formula; space group; case; theory; remark; result; experiment
Hf8P9Se7; P4mm; -; r2SCAN+rVV10; -; calculated bandgap 0.00 eV; -
Li-doped SnO (10^17.5 cm⁻³) grown at 400 °C with an anion share of 1; -; -; VASP (PBEsol with hybrid band edges); an upper limit; log10 of the number of compensating elementary charges per cm³ 12; -
CaTe3O8; C2/c; -; r2SCAN meta-GGA; -; "D_calc 5.66 g/cm^3; E_hull (compound itself excluded from the hull) -29 meV/atom; cohesion energy 4.17 eV atom⁻¹"; density = 5.699 g/cm³ (carlfriesite, calculated from cell, X-ray)
ZnNiF6; P-31c; -; r2SCAN+rVV10; -; mean atomic volume 12.2 Å^3/atom; -
KVO3·H2O; Pnma; -; r2SCAN meta-GGA; -; heat of formation -1.97 eV atom⁻¹; -
hexagonal 4H-SiC with Al at a doping level of 10^20.05 cm⁻³ (growth conditions: 2100 °C, anion share 0.7); -; -; VASP (PBEsol); -; "log10 hole carrier concentration (cm-3) 19.48; acceptor energy level 0.160 eV; chemical potential excess over saturation -0.526 eV"; -
Ba(OH)2; Cm; -; r2SCAN+rVV10; -; heat of formation -1.91 eV atom⁻¹; Ba(OH)2 (phase not stated): formation enthalpy = -945 kJ/mol (298 K)
ZrCu2Zn(211); Fm-3m; -; r2SCAN+rVV10; -; E_surf 2.11 J/m2; -
L21 Ni2TiGa(110); -; non-spin-polarized; r2SCAN meta-GGA; -; E_surf 1.86 J/m2; -
BiOBr2; I4/mmm; -; r2SCAN+rVV10; -; calculated bandgap 0.55 eV; -
CaAuBi; F-43m; -; DFT (PBE); -; mean atomic volume 28.2 Å^3/atom; volume = 26.80 Å³/atom (diffraction)
La2NiPd; Amm2; (001) surface; RPBE; -; "dissociative adsorption barrier of gas-phase N2 (RPBE) 0.00 eV; dissociation barrier of adsorbed N2 (RPBE) 0.68 eV; RPBE molecular adsorption energy of N2 -0.87 eV; RPBE energy of N2 fragments coadsorbed on neighboring sites -1.74 eV"; -
Ni23B6; Fm-3m; -; r2SCAN meta-GGA; -; heat of formation -0.17 eV atom⁻¹; -
LiBe4AlN4; P-3m1; -; r2SCAN meta-GGA; -; calculated bandgap 4.70 eV; -
Pb2SnO6; P-31m; -; r2SCAN+rVV10; -; heat of formation -1.14 eV atom⁻¹; -
CeZr3Sb; P4/nmm; -; r2SCAN+rVV10; the magnetic order is undecided; net magnetization 0.00 μB/atom; -
Zr3Hg2H4; I4/mmm; (107) surface; r2SCAN+rVV10; -; WF 4.26 eV; -
Sr2Pd2Al; Immm; (001) surface; DFT (PBE); -; WF 2.10 eV; -
cancrinite-type GaPO4 at 8 bar and 290 K; -; -; PBE-D3(BJ); -; relative energy (quartz form = 0) 10.3 kJ/mol per T; -
Ga-doped SnS (10^16.3 cm⁻³) grown at 400 °C with an anion share of 1; -; -; our DFT code (r2SCAN); -; "log10 hole carrier concentration (cm-3) 19.78; acceptor energy level 0.0617 eV; log10 of the number of compensating elementary charges per cm³ 15.45; chemical potential excess over saturation 0.261 eV"; -
GaP, doped with 10^17.05 cm⁻³ Be, grown at 700 °C with anion share 0.45 and 10^−2 bar of hydrogen, annealed at 500 °C; -; -; VASP (PBEsol with hybrid band edges); -; "log10 hole carrier concentration (cm-3) 17.03; log10 of the number of compensating elementary charges per cm³ 12.78; chemical potential excess over saturation -0.690 eV"; -
RaPd2P2; I4/mmm; -; r2SCAN meta-GGA; -; net magnetization 0.00 μB/atom; -
Pd3Au/Pt/Au(111) at 250 °C; -; -; VASP (RPBE); -; "lowest exchange energy E_ex with the second layer 0.05 eV; CO adsorption energy E_ads -1.74 eV; adsorbate–substrate stretch frequency of on-top CO 453 1/cm; C–O stretch frequency of on-top CO 2060 1/cm"; -
USbAs; P4/nmm; (001) surface; RPBE; -; "hydrogen adsorption energy calculated with the RPBE functional 0.39 eV; CO adsorption energy using the revised PBE functional of Hammer, Hansen and Nørskov -1.05 eV; E_ads(H) − E_ads(CO) (RPBE) 1.44 eV"; -
Rb7Al3O8; I-4m2; -; HSE06 hybrid DFT; -; calculated bandgap 2.28 eV; -
Mg3Pd2Hg; P4/mmm; (001) surface; r2SCAN meta-GGA; -; E_surf 0.76 J/m2; -
SnSe:Na (35% SnS, [Na] = 10^19.9 cm⁻³, growth temperature 700 °C, anion share 1); -; -; our DFT code (r2SCAN); -; "log10 hole carrier concentration (cm-3) 20.44; log₁₀ of the solubility C_sol in cm⁻³ 20.69; chemical potential excess over saturation -0.259 eV"; -
SiO2; P3121; -; r2SCAN+rVV10; -; calculated bandgap 6.60 eV; band gap = 9.0 eV (quartz, approximate)
Zn3MoN4; Pmn21; -; r2SCAN meta-GGA; -; calculated bandgap 2.46 eV; -
LaCoSi2; Cmcm; -; r2SCAN meta-GGA; the magnetic order is undecided; net magnetization 0.00 μB/atom; -
Ag(100)|MgO|NiO|ZnO at −1.5% strain; -; -; VASP (PBE+U); -; "WF 3.44 eV; E_ord 59.9 meV; work of separation W_sep 0.337 J/m2"; -
PbHfSi2O8; Pmma; -; r2SCAN+rVV10; -; net magnetization 0.00 μB/atom; -